Computed values

- CsAcTh$_{2}$Te$_{4}$ in R$\bar{3}$m: r²SCAN K$_{0}$ 43 GPa
- CoGeTe in Pbca: r²SCAN enthalpy of formation -0.12 eV/atom
- La$_{2}$O$_{2}$(SeO$_{4}$) in C2/c, (310) surface plane, against: GaN: r²SCAN semilocal ionization energy 6.86 eV, semilocal EA 2.51 eV
- BaSi$_{2}$S$_{5}$ in R$\bar{3}$c: r²SCAN total magnetic moment per atom 0.00 μB/atom
- infinite-layer SrFeO2 in P4/mmm: r2SCAN+U total magnetic moment per atom 0.00 μB/atom
- Sc$_{16}$W$_{7}$O$_{46}$ in C2/m: r2SCAN+U V/N 11.7 Å³/atom
- LiZr$_{3}$Pd$_{2}$N in Pmma: r²SCAN enthalpy of formation -0.82 eV/atom
- Pd6Te in R-3m: r²SCAN particle elongation (Gibbs–Wulff construction) 1, flatness of the equilibrium crystal habit 1.1, surface energy weighted by Wulff facet area fractions 1.16 J/m2, E$_{form}$ (5 nm NP) 0.010 eV/atom, sphericity of the equilibrium crystal shape 0.95
- LuCdAsSe in P3m1: r²SCAN electronic part of the relative permittivity at the r²SCAN level 9.23
- KTaN$_{2}$ in Pna2$_{1}$: r²SCAN enthalpy of formation -1.12 eV/atom
- MgBe$_{3}$Te$_{4}$ in Pmc2$_{1}$: r2SCAN+rVV10 shear elastic modulus 29 GPa, Young's modulus of elasticity 75 GPa
- Ti3Co20B6 in Fm-3m: r²SCAN (remark: the magnetic order is undecided) total magnetic moment per atom 0.81 μB/atom; vs measured: Ti3Co20B6 (phase not stated): saturation moment per atom = 0.469 μB (4.2 K, at 1.8 T)
- Ca$_{6}$CoVN$_{6}$ in R3: r²SCAN V/N 15.5 Å³/atom
- La$_{2}$SnO in I$\bar{4}$2d: HSE06 calculated band-gap energy 0.12 eV
- NaZrNbSi$_{2}$As$_{2}$ in I4mm, NM calculation: r²SCAN V/N 19.2 Å³/atom
- MnTiO$_{4}$ in P2$_{1}$/m: r2SCAN+U density 4.30 g/cm³, E$_{compound}$ − E$_{competing}$ phases 38 meV per atom
- Pt$_{2}$AgSi in Pnma, NM calculation: r²SCAN enthalpy of formation -0.42 eV/atom
- TiNiZn2 in F-43m: r²SCAN total magnetic moment per atom 0.00 μB/atom
- Mn$_{3}$SnC in Pm$\bar{3}$m: r²SCAN V/N 13.7 Å³/atom
- CoAsP in Pbca: r²SCAN V/N 14.0 Å³/atom
- Sr$_{9}$Fe$_{5}$WO$_{21}$ in Cm: r2SCAN+U mass loss as O$_{2}$ in the first decomposition step 1.5 %
- TiCo$_{3}$Al$_{2}$ in P$\bar{3}$m1: r²SCAN maximum local magnetic moment 0.62 μB, saturation magnetic polarisation J$_{s}$ 0.17 T, magnitude of the spin polarisation P at the Fermi energy 90 %
- Rh6 Sn1 U1 in P4/mmm, No. 123: r²SCAN calculated band-gap energy 0.00 eV
- rhodonite (manganese metasilicate) in P$\bar{1}$: r2SCAN+U V/N 11.7 Å³/atom; vs measured: volume = 11.60 Å³/atom (diffraction)
- Ga$_{3}$GeS$_{4}$ in P3m1, (0001) surface plane, slab: large: RPBE OOH adsorption energy using the revised PBE functional of Hammer, Hansen and Nørskov 4.73 eV
- Sc9Sn2N8 in P-3m1, (0001) surface: r2SCAN+rVV10 work function 4.99 eV
- Hf$_{3}$N$_{2}$ in R3m, (10$\bar{1}$1) surface plane: r²SCAN surface energy γ 2.06 J/m2
- uranium oxytelluride (UOTe) in P4/nmm: r²SCAN K$_{0}$ 63 GPa
- Cs2Ca6Au2PbSb3 in P4mm, element: Cs: r2SCAN+rVV10, harmonic RMS displacement of Cs along one axis at 298 K (r2SCAN) 0.164 Å
- mercury ferrite (HgFe$_{2}$O$_{4}$) in Fd$\bar{3}$m: r2SCAN+U shear elastic modulus 44 GPa, Young's modulus of elasticity 121 GPa
- KNbSe$_{2}$ in Cm, (130) surface plane: r2SCAN+rVV10 (remark: may be polar) surface energy γ 0.63 J/m2
- Nd$_{6}$O$_{7}$Se$_{2}$ in P$\bar{3}$m1, (01$\bar{1}$3) surface plane: r²SCAN E$_{ad}$ (intact CH$_{4}$, r2SCAN) -0.21 eV